DFT-r2SCAN predicts that cubic Na3MnSe4 (No. 217) has a ρ_calc of 3.76 g/cm^3 and a cohesive energy per atom of 2.94 eV atom⁻¹. DFT-r2SCAN predicts that rhombohedral NiMn2Cr2Se6 (No. 148) has a ρ_calc of 5.76 g/cm^3, an energy relative to the most stable decomposition products of 65 meV per atom and a cohesive energy per atom of 3.76 eV atom⁻¹. r²SCAN+rVV10 predicts that Cs2AuBi (Pmma) has a formation energy from the elements of -0.4 eV atom⁻¹. an independent-particle absorption spectrum (r²SCAN, shifted to HSE06's gap) gives LaScSe3 (Pnma) (gap: HSE06, wavelength: 589, thickness: 500) a theoretical absorption onset relative to the band gap of 0.18 eV, a RI at 589 nm of 3.09 and a birefringence value (Δn) at λ = 589 nm of 0.120. r²SCAN+U gives SrCo3I8 (P-3m1) a highest magnetic moment on any atom of 2.65 μ_B, a net magnetization of 0.00 T and an energy advantage of parallel spin alignment over the best alternative arrangement of -1 meV per magnetic atom. DFT-HSE06 gives monoclinic As4S (No. 15) a theoretical band-gap energy of 0.4 eV. r²SCAN+rVV10 predicts that KNaCu2O4 (P2/m) has a G of 21 GPa and a Young's modulus (Y) of 58 GPa. r²SCAN+U gives orthorhombic EuRhC2 (No. 38) a ΔE(2+ → 3+) of 0.04 eV per ion and a relative volume decrease for the 2+ → 3+ valence transition of 8.6 %. DFT-r2SCAN predicts that rhombohedral BiFeO3 (R3c) has a formation energy from the elements of -1.5 eV atom⁻¹. Experimentally, Nb5Pd4P4 (I4/m) has a volume of 14.86 Å³/atom (295 K, diffraction). DFT-PBE gives tetragonal Nb5Pd4P4 (No. 87) an atomic volume of 15 Å3/atom. r²SCAN+rVV10 gives tetragonal Ni2GeSe4 (No. 115) (remark: the magnetic order is undecided) a total magnetic moment per atom of 0.0 Bohr magnetons per atom. Measurements on BaC2 (I4/mmm) find a density of 3.9 g/cm³ (X-ray density). r²SCAN+rVV10 gives tetragonal BaC2 a ρ_calc of 3.92 g/cm^3 and a cohesive energy per atom of 5.96 eV atom⁻¹. DFT-r2SCAN predicts that orthorhombic Rb2NiP2 (No. 63) has a G of 14 GPa and a Young's modulus (Y) of 34 GPa. DFT-r2SCAN predicts that trigonal BaCu2SnS4 (No. 152) has a formation energy from the elements of -1.0 eV atom⁻¹. DFT-r2SCAN gives GdCdGa (P-62m) a highest magnetic moment on any atom of 7.20 μ_B and an abs((N_↑ − N_↓)/(N_↑ + N_↓)) at EF of 10 %. r²SCAN+rVV10 gives 2H-WSeS (P63mc) an atomic volume of 19 Å3/atom. DFT-r2SCAN gives cubic RhSbTe (No. 198) a formation energy from the elements of -0.6 eV atom⁻¹. r²SCAN+rVV10 predicts that tetragonal CsFeNbO4 (No. 82) has a formation energy from the elements of -2.3 eV atom⁻¹. diffusion Monte Carlo on cohesion (with LDA's fixed nodes, against r²SCAN+rVV10) predicts that rhombohedral Cs3Li3As2 (No. 166) has a ΔE_coh (DMC − DFT) of -0.08 eV atom⁻¹. DFT-r2SCAN predicts that orthorhombic LuB3O6 (No. 29) has a total magnetic moment per atom of 0.0 Bohr magnetons per atom. DD-RSH-CAM with spin-orbit coupling gives trigonal CdAl3P3Se (No. 156) a theoretical DD-RSH-CAM Eg(min. direct) − Eg(fundamental) of 0.40 eV. DFT-r2SCAN gives tetragonal VNi2Rh (No. 139) a formation energy from the elements of -0.2 eV atom⁻¹. DFT-HSE06 gives rhombohedral Ba2OSe (No. 166) a theoretical band-gap energy of 2.6 eV. DFT-HSE06 gives rhombohedral Ca3SiN3 (No. 148) a theoretical band-gap energy of 1.1 eV. DFT-PBE predicts that cubic CrB2 (No. 227) has a total magnetic moment per atom of 0.0 Bohr magnetons per atom. DFT-r2SCAN predicts that hexagonal LaCo3Ga2 (No. 191) has a ρ_calc of 7.97 g/cm^3, a cohesive energy per atom of 4.20 eV atom⁻¹ and a DOS at EF of 0.52 per eV per atom. DFT-r2SCAN predicts that tetragonal CaRu2P2 (No. 139) has an atomic volume of 16 Å3/atom. DFT-r2SCAN gives cubic LiIr2Al (No. 225) a total magnetic moment per atom of 0.0 Bohr magnetons per atom. As measured, CdSe (wurtzite, P63mc) has a formation enthalpy of -34.6 kcal/mol (298 K). r²SCAN+rVV10 gives rock-salt CdSe a formation energy from the elements of -0.7 eV atom⁻¹. r²SCAN+rVV10 gives orthorhombic MgH2F4 (No. 58) an atomic volume of 10 Å3/atom. DFT-r2SCAN predicts that monoclinic DyMn4O8 (No. 8) has an atomic volume of 11 Å3/atom. DFT-r2SCAN predicts that monoclinic TiAs2O7 (No. 15) has a total magnetic moment per atom of 0.0 Bohr magnetons per atom.